At the SCAN level, TiNbO4 in I-4m2, tetragonal (sheared by +3.38% between the [100] and [001] axes) shows a net magnetic moment μ of 0.1 Bohr magnetons per atom.
At the PBE+D3 level, GaAl3O6 in R3, rhombohedral (+2.4% biaxial (0001) strain at constant perpendicular cell length) shows a harmonic average of the effective mass of holes over crystal directions of 1.888 m0.
Measurements on CdF2 (Fm-3m) at ambient pressure find a smallest direct gap of 8.7 eV. According to HSE06@PBE, CdF2 in P42/mnm (at 2.5 GPa) has a calculated minimum direct band gap of 4.819 eV.
Experimentally, Si3N4 (amorphous) has an electronic permittivity of 3.8. According to DFT (LDA), willemite-II Si3N4 has a mean clamped-ion dielectric constant of 4.702.
According to PBE+D3, InAlPBi in P3m1, trigonal has a mean atomic volume of 29 Å³ per atom.
At the DFT (LDA) level, LaAgO2 in R-3m, rhombohedral (remark: without LO-TO splitting) shows a maximum zone-center phonon frequency (no LO-TO splitting) of 606 cm⁻¹.
According to DFT-PBE, MoOF2 in P4/mmm (at 3 GPa) has a mean atomic volume of 15 Å³ per atom.
At the DFT-PBE level, Sc2AlGaN4 in P3m1 shows a calculated E_gap of 2.3 eV.
According to optB88-vdW, MgSnO3 in R3m, rhombohedral ((0001)-plane biaxial strain: -1%) has an E_strain of 3.022 meV per atom and a half-trace of the in-plane stress tensor (compression negative) of -3.411 GPa.
At the rev-vdW-DF2 level, GeBi2Sb2Te7 in P-3m1, trigonal ((0001)-plane biaxial strain: +1%) shows an out-of-plane strain normal to (0001) of -1.110 %.
At the DFT (LDA) level, TiWIrCu in P4mm shows an electronic density of states near the Fermi level (within about 0.2 eV) of 0.803 states/eV per atom and an average electron speed at the Fermi level of 2.269 10⁵ m/s.
According to RPBE, PtNi3 in C2/m (spins ferromagnetic) has an E_f of -0.1 eV per atom.
According to MACE-MPA-0 (machine-learned potential), L10 TiGa in P4/mmm (remark: without LO-TO splitting) has a maximum zone-center phonon frequency (no LO-TO splitting) of 243 cm⁻¹.
Measurements on H4NF (P63mc) find a = 4.436, c = 7.158 Å (diffraction) and a density of 1.0092 g/cm³ (wurtzite (B4)). According to DFT-PBEsol, H4NF in P63mc has a unit-cell parameter a of 4.399 Å, a lattice constant c of 7.146 Å, a calculated density of 1.027 g/cm3 and an average distance from each atom to its closest neighbor of 1.153 Å.
According to DFT-r2SCAN, Fe2CoPd in P4/mmm, tetragonal has a net magnetic moment μ of 2.1 Bohr magnetons per atom.
According to DFT-PBE, δ-WN in P-6m2 (+1% uniaxial strain along [1-100]) (remark: without LO-TO splitting) has a maximum zone-center phonon frequency (no LO-TO splitting) of 457 cm⁻¹.
At the DFT-PBE level, InSc3O6 in R3, rhombohedral shows a unit-cell parameter a of 5.418 Å, a lattice constant c of 14.51 Å, a calculated density of 4.670 g/cm3, an average distance from each atom to its closest neighbor of 2.087 Å, a shortest center-to-vertex distance in the Sc coordination polyhedron of 2.076 Å and a longest Sc bond length in the first coordination shell of 2.222 Å.
According to DFT-PBE, Hf2TiSiO8 in I-4m2, tetragonal has a harmonic average of the effective mass of holes over crystal directions of 4.787 m0.
When YTaO4 (P2/c) is measured, the formation enthalpy is -2067 kJ/mol (M' monoclinic, powder, 298 K, oxide melt solution calorimetry with literature oxide enthalpies). According to DFT (LDA), M'-YTaO4 in P2/c, monoclinic (remark: doubtful: it includes the strain energy of another functional's geometry) has an E_f of -3.7 eV per atom.
At the DFT (LDA) level, Sn5Ge2Si5 in P3m1 shows a unit-cell parameter a of 4.124 Å, a lattice constant c of 20.66 Å, a calculated density of 4.798 g/cm3 and an average distance from each atom to its closest neighbor of 2.505 Å.
According to DFT (LDA), LaCo2As2 in I4/mmm, tetragonal (in the unit cell of LaCo2P2) has a total density of states (TDOS) at EF of 1.208 states/eV per atom and a maximum spin magnetic moment on a single atom of 0.000 μB.
According to rSCAN, In2GaSe2S2 in P3m1, trigonal (at p = 8 GPa) has a calculated E_gap of 0.0 eV.
At the DFT-PBEsol level, NaCl-type HgTe shows an electronic density of states near the Fermi level (within about 0.2 eV) of 0.566 states/eV per atom and an average electron speed at the Fermi level of 8.680 10⁵ m/s.
According to DFT-r2SCAN, TaAs in I4_1md, tetragonal has a mean atomic volume of 17 Å³ per atom.
According to DFT (LDA), Ca2CdZnO4 in Pm (remark: doubtful: it includes the strain energy of another functional's geometry) has an E_f of -2.2 eV per atom.
At the DFT-PBE level, Ti2WMoC4 in C2/m, monoclinic ((001)-plane biaxial strain: +3%) shows a mean atomic volume of 11 Å³ per atom.
According to r²SCAN+D3(BJ), In3GaTe2Se2 in P3m1, trigonal (+2.4% biaxial (0001) strain at constant perpendicular cell length) has an E_strain of 8.551 meV per atom and a half-trace of the in-plane stress tensor (compression negative) of 1.750 GPa.
According to r²SCAN+rVV10, MgGe3Zn2O6 in P3m1, trigonal (remark: doubtful) has a harmonic average of the effective mass of holes over crystal directions of 0.991 m0.
According to DFT-PBE, tetragonal PbTiO3 (+2.4% biaxial (100) strain at constant perpendicular cell length) has an E_strain of 6.341 meV per atom and a half-trace of the in-plane stress tensor (compression negative) of 3.173 GPa.
According to DFT-PBE, VSSe in P-6m2, hexagonal (+2% biaxial (0001) strain at constant perpendicular cell length) has a calculated E_gap of 0.0 eV.
According to PET-MAD-S 1.6 (machine-learned potential), LuYOsAg in F-43m has a mean atomic volume of 21 Å³ per atom.
According to SevenNet-0 (machine-learned potential), Zr3TiS8 in Pmm2 (remark: doubtful: it relaxed to a cell whose proportions differ from the given one's by over 8%) has an E_f of -1.4 eV per atom.